formula  space group  case  method  remark  result  expt.
beta-GaO(OH)  -  -  hybrid DFT (HSE06)  -  calculated min. direct gap 5.30 eV; calculated energy gap including spin-orbit interaction 5.30 eV  GaO(OH) (Pnma): band gap = 4.9 eV (nanostructure, UV-vis absorption)
Ti7GeV16O56  R-3, No. 148  -  DFT (r2SCAN)  -  theoretical density 2.87 g cm⁻³; energy above the convex hull of competing phases 2 meV per atom; atomisation energy per atom 6.07 eV/atom  -
Ag7Cd4ZnGe4S16  P1, No. 1  -  r2SCANh  -  E_form -0.47 eV/atom  -
Ti5Si4  Pnma, No. 62  -  DFT (r2SCAN)  -  average energy of a set of vacancies 2.16 eV  -
Li5TaO5  C2/m, No. 12  -  DFT (r2SCAN)  -  theoretical density 4.60 g cm⁻³; energy above the convex hull of competing phases 4 meV per atom; atomisation energy per atom 5.24 eV/atom  -
DyBi2O4Cl  P4/mmm, No. 123  -  DFT (r2SCAN)  -  theoretical density 8.45 g cm⁻³; energy above the convex hull of competing phases -82 meV per atom  -
Ta2Te3  P63/mmc, No. 194  no spin  r2SCAN+rVV10  -  volume 24.8 Å³ per atom  Ta2Te3 (C2/m): volume = 25.83 Å³/atom (diffraction)
Sr2Fe2O5  Fmmm, No. 69  -  HSE06 (on a learned potential's structures, which DFT didn't relax again where its forces were small, with any size correction from that potential's own relaxations, and in HSE06's lattice)  -  hydrogen interstitial migration energy along the most favorable pathway (HSE06) 0.495 eV  -
orthorhombic SnWO4(010) surface  -  -  DFT (r2SCAN)  -  surface energy 0.34 J/m²  -
La3PtSn  Pnma  (103) surface  DFT (r2SCAN)  -  electron work function 2.55 eV  -
Ba3MgTaNbO9  P3m1, No. 156  -  DFT (r2SCAN)  -  incompressibility 144 GPa  -
ZrCd7Sn8Sb8As8  P1, No. 1  -  r2SCAN+rVV10  -  calculated VBM–CBM gap 0.00 eV  -
KIn5S8  C2/m, No. 12  -  hybrid DFT (HSE06)  -  calculated min. direct gap 2.41 eV  -
CdZn8Fe3(PO4)8  P-1, No. 2  -  r2SCAN+U  -  shear elastic modulus 32 GPa; modulus of elasticity 87 GPa  -
Tl3WO7  Cmcm, No. 63  -  hybrid DFT (HSE06)  -  calculated VBM–CBM gap 0.00 eV  -
RhAuSn2  P-3m1, No. 164  -  DFT (r2SCAN)  -  shear elastic modulus 39 GPa; modulus of elasticity 105 GPa  -
Y2CSe  R-3m  (10-14) surface  the study of adsorption in HSE06+D4 (starting from r2SCAN's structures)  -  HSE06-D4 adsorption energy of CO -2.41 eV  -
ZnBeO2  Pna21  (100) surface  r2SCAN+rVV10  about 0.5 eV more on a face of like energy  semi-local DFT ionization potential (IP) 6.68 eV; semilocal EA 3.16 eV  -
SrGa2Al2  I4/mmm  (112) surface  DFT (r2SCAN)  -  surface energy 0.76 J/m²  -
Cd2GeS4  I-42m, No. 121  -  HSE06+D3  -  calculated min. direct gap 3.32 eV; calculated energy gap including spin-orbit interaction 3.21 eV; theoretical density 4.19 g cm⁻³; energy above the convex hull of competing phases 8 meV per atom  -
CaV4O6  P21/m, No. 11  -  r2SCAN+U  -  shear elastic modulus 85 GPa; modulus of elasticity 220 GPa  -
ZnSc2O4  Fd-3m, No. 227  -  py-sc-fermi, on r2SCAN's energies with HSE06's band edges  or less  log10 of the free hole concentration in cm⁻³ at 700 K 8.2  -
Y4RhGa3  Pmm2, No. 25  -  DFT (r2SCAN)  the magnetic order is undecided  site magnetic moment (max.) 0.09 μ_B; saturation magnetization 0.05 T; magnitude of the spin polarisation of the Fermi-level density of states 11 %  -
Mg2HgTe3  Cc, No. 9  -  DFT (r2SCAN)  no self-trapped carrier was found  self-trapped hole (STH) binding energy 0.00 eV  -
Ho2WO6  P2/c  -  hybrid DFT (HSE06)  4f levels left out  calculated VBM–CBM gap 4.84 eV  -
Mn5Rh6Al  Cmmm  -  DFT (r2SCAN)  -  volume 13.9 Å³ per atom  -
ordered GaSb0.25As0.75  P-43m, No. 215  -  r2SCAN+rVV10  -  calculated min. direct gap 0.43 eV  GaSb0.25As0.75 (alloy, F-43m): band gap = 1.08 eV (film, 300 K, photoemission)
CaSi2O5  P-1  face: (2 1 1)  r2SCAN+rVV10  -  Wulff-averaged surface energy 1.25 J/m²; area fraction of the dominant facet family in the Wulff shape 31 %; Wulff shape flatness 1.39; equilibrium crystal shape (ECS) elongation 1.1; sphericity of the Wulff shape 0.88; ΔEf (5 nm particle) -3.074 eV/atom  -
Bi2MnTe4  R-3m, No. 166  -  rev-vdW-DF2  -  volume 31.6 Å³ per atom  volume = 31.69 Å³/atom (diffraction)
Cu3AsS4  P-43m  -  DFT (r2SCAN)  -  incompressibility 81 GPa  -
ScRhAl5  P4/mmm, No. 123  -  MS2  -  E_form -0.60 eV/atom  -
Ag8Hg16In7NbSe32(101) surface  P1, No. 1  -  r2SCAN+rVV10  -  surface energy 0.33 J/m²  -